{"formula": "zinc-blende CdTe", "sg": "F-43m", "case": "+1% biaxial strain in the (001) plane", "xc": "B3PW91", "calculated band gap [eV]": 1.79, "lab value": "unstrained CdTe (F-43m): band gap = 1.45 eV (bulk)"}
{"formula": "Sr2ZnN2", "sg": "I4/mmm", "case": "+2.25% biaxial strain in the (001) plane", "xc": "vdW-DF-C09", "V/N [Å³ per atom]": 19.0, "lab value": "unstrained Sr2ZnN2 (I4/mmm): volume = 19.24 Å³/atom (diffraction)"}
{"formula": "chalcopyrite GaP0.5As0.5", "sg": "I-42d", "xc": "DFT-PBEsol", "ΔEf [eV per atom]": -0.36}
{"formula": "ordered Hf0.5Ti0.5N", "sg": "P-6m2", "case": "lattice fixed to that of HfZrN2", "xc": "DFT-PBEsol", "c-axis resistivity–mean free path product [10⁻¹⁶ Ω m²]": 8.979}
{"formula": "Hf2CN", "sg": "R3m", "xc": "DFT-r2SCAN", "unit cell dimension a [Å]": 3.509, "lattice constant c [Å]": 17.07, "theoretical density [g/cm³]": 10.48, "average distance from each atom to its closest neighbor [Å]": 2.133}
{"formula": "D022-Ga3Ti", "xc": "PET-OMat-S (machine-learned potential)", "lowest Γ-point phonon frequency excluding acoustic modes (imaginary reported as negative) [cm^-1]": 94.31}
{"formula": "clausthalite (PbSe)", "xc": "DFT (LDA)", "bulk modulus B0 [GPa]": 59, "lab value": "bulk modulus = 54 GPa (cubic, from single-crystal elastic constants)"}
{"formula": "fluorite CaF2", "case": "at p = 8 GPa", "xc": "DFT-r2SCAN", "hole effective mass (harmonic mean over directions) [m0]": 1.851}
{"formula": "intermetallic Nb3Al", "sg": "Immm", "xc": "PET-OMat-S (machine-learned potential)", "V/N [Å³ per atom]": 17.9}
{"formula": "hexagonal close-packed Mg", "case": "biaxial ε∥ = +3%, (0001) plane", "xc": "DFT-PBEsol", "electronic density of states near the Fermi level (within about 0.2 eV) [states/eV per atom]": 0.436, "⟨vF⟩ [10⁵ m/s]": 9.284, "directionally averaged bare plasma frequency [eV]": 7.559, "intraband plasma frequency ωp (E ∥ ab) [eV]": 7.543, "Drude plasma energy ħω_p along the c axis [eV]": 7.593, "product of resistivity and electron mean free path, averaged over directions [10⁻¹⁶ Ω m²]": 9.895}
{"formula": "InGaNAs", "sg": "R3m", "xc": "DFT-r2SCAN", "ΔEf [eV per atom]": 0.12}
{"formula": "GaAl2P3 (gallium aluminum phosphide)", "sg": "I-4m2", "case": "+1.6% strain along [001], no Poisson relaxation", "xc": "r2SCAN+D3(BJ)", "hole effective mass (harmonic mean over directions) [m0]": 0.329, "total energy per atom referenced to zero strain [meV per atom]": 2.197, "uniaxial stress σ (positive in tension) [GPa]": 2.208}
{"formula": "wakefieldite (VYO4)", "xc": "DFT-PBE", "remark": "without LO-TO splitting", "highest phonon wavenumber at q = 0 (without LO–TO splitting) [cm^-1]": 878, "lab value": "highest zone-centre phonon = 891 cm⁻¹ (powder, FT-Raman)"}
{"formula": "rock-salt CsBr", "sg": "Fm-3m", "xc": "DFT-PBE", "isotropic Poisson ratio (VRH)": 0.288, "longitudinal wave velocity of the polycrystalline aggregate [km s⁻¹]": 2.217, "S-wave velocity of the polycrystalline material [km s⁻¹]": 1.210, "ΘD (elastic) [K]": 108.8, "lab value": "CsBr (CsCl structure, Pm-3m): transverse speed of sound = 1.393 km/s (polycrystal, derived from elastic constants and density, VRH average); CsBr (CsCl type, Pm-3m): longitudinal speed of sound = 2.478 km/s (single crystal, 298 K, Hill average of single-crystal constants, ultrasonic pulse); CsBr (Pm-3m): Poisson's ratio = 0.27 (isotropic value compiled from measured elastic data), Debye temperature = 136 K (from elastic constants)"}
{"formula": "Ag3VSe4 (silver vanadium selenide)", "sg": "I-43m", "xc": "DFT-PBEsol", "remark": "without LO-TO splitting", "highest phonon wavenumber at q = 0 (without LO–TO splitting) [cm^-1]": 262}
{"formula": "CdCSe3", "sg": "R-3c", "xc": "DFT-r2SCAN", "theoretical density [g/cm³]": 5.084, "average distance from each atom to its closest neighbor [Å]": 2.046, "unit cell dimension a [Å]": 6.359, "lattice constant c [Å]": 20.22, "average first-shell bond length around the Se site [Å]": 1.852}
{"formula": "CaCN2", "sg": "R-3m", "xc": "PBE0@PBE", "calculated minimum vertical band gap [eV]": 6.416}
{"formula": "intermetallic SrPd5", "sg": "P6/mmm", "case": "lattice fixed to that of SrAg5", "xc": "rev-vdW-DF2", "electronic density of states near the Fermi level (within about 0.2 eV) [states/eV per atom]": 1.178}
{"formula": "zinc-blende AlP", "sg": "F-43m", "case": "-2% uniaxial strain along [001]", "xc": "PET-OMAD-S (machine-learned potential)", "total energy per atom referenced to zero strain [meV per atom]": 1.877, "uniaxial stress σ (positive in tension) [GPa]": -1.457}
{"formula": "Ruddlesden-Popper Sr2TiO4", "sg": "I4/mmm", "xc": "PET-MAD-S 1.6 (machine-learned potential)", "V/N [Å³ per atom]": 13.6, "lab value": "volume = 13.58 Å³/atom (diffraction)"}
{"formula": "intermetallic TaMo", "sg": "Pm-3m", "xc": "DFT-PBEsol", "theoretical density [g/cm³]": 14.08, "average distance from each atom to its closest neighbor [Å]": 2.768, "unit cell dimension a [Å]": 3.196, "avg. NN distance at the Ta site (8 neighbors) [Å]": 2.768}
{"formula": "fluorite-type In2Pt", "xc": "SevenNet-0 (machine-learned potential)", "V/N [Å³ per atom]": 22.7, "lab value": "volume = 21.48 Å³/atom (diffraction)"}
{"formula": "InAl2As3 (indium aluminum arsenide)", "sg": "P3m1", "xc": "PET-OMAD-S (machine-learned potential)", "remark": "without LO-TO splitting", "highest phonon wavenumber at q = 0 (without LO–TO splitting) [cm^-1]": 357}
{"formula": "epsilon-HfH2", "sg": "I4/mmm", "xc": "DFT-PBEsol", "theoretical density [g/cm³]": 11.79, "average distance from each atom to its closest neighbor [Å]": 2.030, "unit cell dimension a [Å]": 3.466, "lattice constant c [Å]": 4.232, "avg. NN distance at the Hf site (8 neighbors) [Å]": 2.030, "lab value": "density = 11.37 g/cm³ (tetragonal, 298 K), a = 3.478, c = 4.361 Å (diffraction)"}